DFT results

crystal, symmetry, case, functional, remark, energy of formation [eV per atom], lab value
monoclinic CuAsBr4, C2/m, -, r²SCAN+D3(BJ), doubtful: it includes the strain energy of another functional's geometry, -0.5, -
trigonal PbTiCSn, P3m1, -, PBE, doubtful: it includes the strain energy of another functional's geometry, 0.2, -
monoclinic MoTi7N8, P2/m, -, LAK, doubtful: it includes the strain energy of another functional's geometry, -1.6, -
orthorhombic Al3P2As, Imm2, -, r2SCAN, doubtful: it includes the strain energy of another functional's geometry, -0.7, -
TaWS2Te2, -, atomically thin sheet, PBEsol, -, -0.6, -
rhombohedral MgCdSn2O6, R3, -, PBEsol, -, -1.9, -
TiHf2C2N, P3m1, -, MACE-MPA-0 (machine-learned potential), -, -1.3, -
hexagonal HfCl3, P63/mcm, -, PBE, doubtful: it includes the strain energy of another functional's geometry, -1.7, HfCl3 (phase not stated): formation enthalpy -195 kcal/mol (298 K)
monoclinic TaSi3C2Ge2, Cm, -, PBEsol, -, 0.1, -
monoclinic Pt3NiGe2Si2, Pm, -, PBE, -, -0.5, -
rhombohedral Mn3FeGe4, R3, -, PBEsol, doubtful: it includes the strain energy of another functional's geometry, -0.2, -
orthorhombic Sc3V3Bi2, Amm2, -, PET-OMat-S (machine-learned potential), -, 0.1, -
monoclinic ZrTiSn2Se8, P2/m, -, PBE+D3(BJ), -, -0.7, -
tetragonal CeTi2Ga2Sb, P4mm, -, PBE, -, -0.3, -
orthorhombic KScZr2O6, Amm2, -, PBE, doubtful: it includes the strain energy of another functional's geometry, -3.1, -
tetragonal Sr2Co2O5, P4/mmm, -, PBE, -, -1.8, -
tetragonal SrMgCl4, P4/mmm, -, PBE, -, -2.0, -
tetragonal Ca2ZrPbO6, P4/mmm, -, PBEsol, -, -2.4, -
rhombohedral Ta3W2C3Si2, R3m, -, PET-OMAD-S (machine-learned potential), -, -0.3, -
SnPb3SSe2Te, Fmmm, -, PBEsol, -, -0.5, -
WTeSe, -, sheet, PBEsol, -, -0.3, -
zinc-blende CdS, -, -, PBEsol, -, -0.6, "formation enthalpy -148 kJ/mol (give or take 0.022, at 298 K, by oxide melt solution calorimetry)"
cubic GeSe, -, -, MACE-MPA-0 (machine-learned potential), -, -0.2, "GeSe (Pnma): formation enthalpy -50.3 kJ/mol, or -0.26066 eV/atom (298.15 K)"
rhombohedral Ge2BiSbS5, R3m, -, optB88-vdW, -, -0.4, -